Mg-Ga compound MgGa3 (space group #122); HSE; calculated band gap: 0.00 eV
Ti-Mn-Co compound Ti2Mn3Co (space group #194), no spin; r²SCAN; calculated band gap: 0.00 eV
lead magnesium chloride (PbMgCl6) (space group #163); HSE; calculated band gap: 2.90 eV
Ca6Li2Mg3S12Zr (space group #8); r2SCAN+rVV10; calculated band gap: 2.27 eV
copper gallium selenide (CuGaSe2) (space group #10); HSE; calculated band gap: 1.37 eV [expt.: CuGaSe2 (chalcopyrite): band gap = 1.7 eV (direct, approximate)]
strontium iridium oxide (Sr3Ir2O7) (space group #13); r²SCAN; calculated band gap: 0.13 eV [expt.: Sr3Ir2O7 (tetragonal Ruddlesden-Popper n=2, Ccce): band gap = 0.13 eV (quoted earlier experiment)]
O4SZn (space group #63); HSE; calculated band gap: 5.85 eV
sodium lithium magnesium telluride (NaLi5MgTe4) (space group #63); HSE; calculated band gap: 3.21 eV
BrCuHgS (space group #11); HSE; calculated band gap: 2.11 eV
O3SeSr (space group #11); HSE; calculated band gap: 5.11 eV
praseodymium osmium bromide (Pr6OsBr10) (space group #2); HSE (remark: 4f levels left out); calculated band gap: 0.48 eV
hafnium telluride (HfTe2) (space group #227); r2SCAN+rVV10; calculated band gap: 0.00 eV
ruthenium hafnium germanide (Ru2HfGe) (space group #225); r²SCAN; calculated band gap: 0.00 eV
Li-Ta-Ir-Ga compound LiTaIrGa (space group #216); evGW0; calculated band gap: 1.25 eV
Zn2Ti3O8 (space group P63mc); HSE; calculated band gap: 4.04 eV
As3Ba5O (space group #140); HSE; calculated band gap: 0.82 eV
copper manganese chromium oxide (CuMn2CrO6) (space group #12); r²SCAN; calculated band gap: 1.17 eV
wulfenite (MoO4Pb) (space group #88); DD-r2SCANH with spin-orbit coupling; calculated band gap: 4.22 eV
AsMn2NYb (space group #63); r²SCAN; calculated band gap: 0.00 eV
barium lead selenide (BaPbSe2) (space group #14); HSEsol; calculated band gap: 1.83 eV
silver gold selenide (AgAuSe) (space group #12); HSE; calculated band gap: 1.23 eV
As2GeKLi (space group #119); HSE; calculated band gap: 0.30 eV
thallium titanium oxide (Tl2Ti2O5) (space group #12); HSE; calculated band gap: 3.32 eV
ordered Ga0.5Al0.5N (space group #122); HSE; calculated band gap: 4.27 eV